Simulation summary

BEEF-vdW run on AlB4N5 in #82, at 6 GPa finished: calculated smallest direct gap = 4.959 eV
DD-PBE0 run on RbScTe2 (rubidium scandium telluride) in #194, +0.8% biaxial strain in the (0001) plane finished: calculated smallest direct gap = 2.312 eV
DFT-HSE06 run on B1 MgSe finished: calculated smallest direct gap = 3.560 eV; vs expt.: MgSe (zinc blende, F-43m): band gap 4.05 eV (300 K)
DFT-r2SCAN run on Mg4SSe3 in Pm-3m finished: calculated smallest direct gap = 2.574 eV
DFT-HSE06 run on TiS2 (titanium sulfide) in #29, on the lattice of HfS2 finished: calculated smallest direct gap = 1.388 eV
DFT-HSE06 run on ordered Rb0.5K0.5AuSe0.5S0.5 in #38, +0.5% biaxial strain in the (001) plane finished: calculated smallest direct gap = 3.103 eV
WC run on Sc5C3N in P63mc (remark: doubtful: the gap is so narrow that the bands may be crossed or inverted) finished: calculated smallest direct gap = 0.034 eV
DD-RSH-CAM run on ordered In0.25Al0.75P0.5As0.5 in #115, +1% uniaxial strain along [110] finished: calculated smallest direct gap = 2.014 eV
DFT-r2SCAN run on ordered Sc0.2In0.4Ga0.4N in #160 finished: calculated smallest direct gap = 0.920 eV
DFT-HSE06 run on Rb2SCl4IBr in #107 finished: calculated smallest direct gap = 2.597 eV
DFT-HSE06 run on Ba3As2P4N8O6 in P-1, -1.2% uniaxial strain along [001] finished: calculated smallest direct gap = 5.380 eV, energy relative to the unstrained cell = 0.969 meV/atom, uniaxial stress, positive in tension = -1.874 GPa
GW (G0W0@r²SCAN) run on Ga2AlP2Bi in I-4m2 finished: calculated smallest direct gap = 0.696 eV
rVV10 run on C2F6O3 in P-1, at 1.5 GPa finished: calculated smallest direct gap = 4.353 eV
HSE06+D3(BJ) run on ZrSHCl in #160, +2.4% uniaxial strain along [1-100] finished: calculated smallest direct gap = 3.032 eV, energy relative to the unstrained cell = 4.933 meV/atom, uniaxial stress, positive in tension = 4.029 GPa
TASK run on GaN (gallium nitride) finished: calculated smallest direct gap = 2.969 eV; vs expt.: band gap 3.39 eV (bulk)
N12-SX run on Ca3WO6 (calcium tungsten oxide) in #12, +3% uniaxial strain along [100] finished: calculated smallest direct gap = 4.761 eV
r²SCAN+D3(BJ)-ATM run on CuHg2AlTe4 in I-4 finished: calculated smallest direct gap = 0.500 eV
DFT-HSE06 run on ordered AlP0.6As0.4 in #44 finished: calculated smallest direct gap = 2.174 eV, hole mass (harmonic mean over directions) = 0.353 m_e
SCAN0 run on SnPtS4 (tin platinum sulfide) in #164, +4.5% uniaxial strain along [1-100] finished: calculated smallest direct gap = 2.847 eV
HISS run on La4Ti3O12 (lanthanum titanium oxide) in #148 finished: calculated smallest direct gap = 5.307 eV; vs expt.: optical gap 3.9 eV (at an unstated temperature, from a diffuse-reflectance Tauc plot, on a powder)
DFT-PBEsol run on Y2OSeF2 in #166 finished: calculated smallest direct gap = 2.824 eV
DFT-HSE06 run on ordered Cd0.6Zn0.4Se0.4Te0.6 in #44 finished: calculated smallest direct gap = 1.448 eV
SCAN run on TiSi2C3 in #156, at 5 GPa finished: calculated smallest direct gap = 1.330 eV
DFT-PBEsol run on CdTe in R3m finished: calculated smallest direct gap = 0.666 eV; vs expt.: CdTe (zincblende, F-43m): band gap 1.43 eV (298 K)
TASK run on Ga4P3Sb in P-43m finished: calculated smallest direct gap = 1.323 eV
B3PW91 run on YTaN2O in Fmm2, on the lattice of LaTaN2O finished: calculated smallest direct gap = 3.230 eV; vs expt.: unstrained YTaN2O (alloy, Pnma): band gap 2.1 eV (diffuse reflectance)
optB88-vdW run on ordered In0.2Al0.8As0.4Sb0.6 in #8, +2% uniaxial strain along [010] finished: calculated smallest direct gap = 0.967 eV
DFT-HSE06 run on Ge2BiSbTe5 in #8 finished: calculated smallest direct gap = 0.453 eV, hole mass (harmonic mean over directions) = 0.245 m_e
DFT-PBEsol run on In2GaP3 (indium gallium phosphide) in #119, at 1 GPa finished: calculated smallest direct gap = 0.838 eV
DFT-PBEsol run on KAlSi (potassium aluminum silicide) in #187 finished: calculated smallest direct gap = 0.730 eV
DFT-HSE06 run on Pb2HfO4 (lead hafnium oxide) in #135, on the lattice of Sn2HfO4 finished: calculated smallest direct gap = 3.178 eV
SCAN0 run on Ga6P3As2Sb in #156 finished: calculated smallest direct gap = 1.129 eV